SCAN run on C15 TaV2 [Fd-3m] finished: average DOS within approximately ±0.2 eV of the Fermi level = 1.286 states/eV per atom
SevenNet-l3i5 (machine-learned potential) run on BaO6PbSnSr [#82] finished: E_f = -1.93 eV per atom
GFN1-xTB (tight binding) run on C5Si [#164] finished: second-order elastic constant C44 = 235.2 GPa, Poisson's ratio (Voigt–Reuss–Hill average) = 0.197, estimated Vickers hardness (empirical correlation) = 41.48 GPa, polycrystalline P-wave velocity = 14.74 km/s, isotropic aggregate V_S = 9.055 km/s, Debye temperature derived from elastic moduli = 1535 K
LAK run on PbCaZr2O6 [P4/mmm] finished: electron effective mass m* = 0.71 m_0
HSE06 run on In4Al2PSb5 [P3m1] finished: theoretical band gap = 0.00 eV
TPSS run on Al2InO6Sc [#146] finished: electron effective mass m* = 0.40 m_0
r2SCAN run on RbNiNb2O7 [Pmc21] finished: magnetic moment = 0.27 μ_B/atom
PET-MAD-S 1.6 (machine-learned potential) run on CdMg3Te4 [#215] finished: cell volume per atom = 34.1 A^3/atom
LDA run on Ga2In4P3Sb3 [#8], -0.8% (001) biaxial strain finished: cell volume per atom = 26.9 A^3/atom
PET-OMat-S (machine-learned potential) run on C2SiTi [#160] finished: second-order elastic constant C44 = 30.18 GPa, Poisson's ratio (Voigt–Reuss–Hill average) = 0.328, polycrystalline P-wave velocity = 8.666 km/s, isotropic aggregate V_S = 4.382 km/s, Debye temperature derived from elastic moduli = 640.1 K
MACE-MPA-0 (machine-learned potential) run on Ag6Cu6SbSn3 [#25] (remark: without LO-TO splitting) finished: highest Γ-point phonon frequency = 162 cm^-1
HSE06 run on O2Ti [#137] finished: theoretical band gap = 3.99 eV; vs measured: O2Ti (anatase, I41/amd): band gap 3.2 eV (bulk)
PBE run on CoFe3Ni2P3 [#38] finished: cell volume per atom = 11.0 A^3/atom
PBE run on Cr4HfTi [#164] finished: magnetic moment = 0.00 μ_B/atom
PET-MAD-S 1.6+D3(BJ) (machine-learned potential) run on CdS4Zn3 [#156], -0.75% (10-10) biaxial strain finished: E(ε) − E(0) = 0.845 meV per atom, mean in-plane stress σ_∥ (positive = tensile) = -0.894 GPa
r2SCAN run on Au3CuSn4 [#10], -2.4% (010) biaxial strain finished: cell volume per atom = 21.5 A^3/atom
MS2 run on V2AlC MAX phase [P63/mmc] finished: E_f = -0.51 eV per atom; vs measured: formation enthalpy -188.3 kJ/mol (298 K, from measured equilibrium temperature)
PBEsol0 run on hexagonal diamond Si [#194] finished: theoretical band gap = 1.70 eV; vs measured: band gap 1.2 eV (4-layer polytype, optical transmission)
HSE06@PBE run on CaB2SnO6 [R-3], at 16 GPa finished: theoretical band gap = 6.46 eV
PBEsol run on BaEuO6Sn2 [#123] finished: highest spin moment of any atom = 6.552 Bohr magnetons
LDA run on MgO2Zn [#166], uniaxial strain ∥ [0001]: +1.2% finished: hole conductivity effective mass (directional harmonic mean) = 1.074 m_0
vdW-DF run on Hf2S5TeZr [#156], +0.8% (0001) biaxial strain finished: average DOS within approximately ±0.2 eV of the Fermi level = 0.146 states/eV per atom
PBEsol run on C8Si7Sn [#156], uniaxially strained by -3% along [0001], zero transverse strain (remark: without LO-TO splitting) finished: highest Γ-point phonon frequency = 983 cm^-1
PBEsol run on Ge3Se2SnTe2 [#12] finished: E_f = -0.19 eV per atom
PBE run on NbO8Sc2Ta [#3], applied [010]–[100] shear of +2.25% finished: theoretical smallest valence-to-conduction band gap at the same k-point = 3.672 eV
GFN1-xTB (tight binding) run on AlAs3GaIn [#156] finished: lowest zone-center optical phonon frequency (negative if imaginary) = 14.47 cm^-1
LDA run on HfO3Sr [#160] finished: theoretical smallest valence-to-conduction band gap at the same k-point = 4.055 eV; vs measured: HfO3Sr (Pnma): band gap 6.1 eV (film, spectroscopic ellipsometry)
r2SCAN+rVV10 run on B20 MnSi finished: magnetic moment = 0.97 μ_B/atom; vs measured: saturation moment per atom 0.2 μB (magnetization measurement)
PBEsol run on PtS2Se2Ti [#10], cell parameters taken from SnPtS2Se2 (remark: doubtful) finished: average DOS within approximately ±0.2 eV of the Fermi level = 0.341 states/eV per atom
SCAN run on CdCs2O6Se2 [#166] finished: theoretical smallest valence-to-conduction band gap at the same k-point = 4.486 eV
HSE06 run on AgO3Ta [#167], uniaxial strain ∥ [0001]: -1.5% finished: theoretical band gap = 3.22 eV
rev-vdW-DF2 run on GeBiSbTe4 [R3m], +1% biaxial strain in the (0001) plane finished: cell volume per atom = 32.2 A^3/atom